Computed values

Calculations on ordered W₀.₅Mo₀.₅S₂ (P6̄m2) (at 1.5 GPa) with DFT (LDA) yield a calculated band gap of 0.63 eV. Experimentally, W0.5Mo0.5S2 (alloy, P63/mmc) at ambient pressure has a band gap of 1.4 eV (photoluminescence at ambient conditions). With HSE06@PBE, we obtain for WMoO6 (Pmma) a calculated band gap of 1.77 eV. With GLLB-SC, we obtain for a 2D form of lead(II) oxide (ε_biax = -1% in plane) a calculated band gap of 5.11 eV. With hybrid DFT (HSE06), we obtain for Si₁₁Sn (P4̄m2) a calculated band gap of 0.85 eV.